Simulation summary

[DFT (r2SCAN)] SrAl4(112) slab [I4/mmm], top layer Al, then SrAl2: workfunction = 3.80 eV; vs observed: SrAl4 (body-centred tetragonal, I4/mmm): work function = 3.05 eV (film, (001) face, UPS secondary electron cutoff)
[DFT (r2SCAN)] TiNiGe(210) slab [Pnma], top layer Ge, then Ti: workfunction = 4.58 eV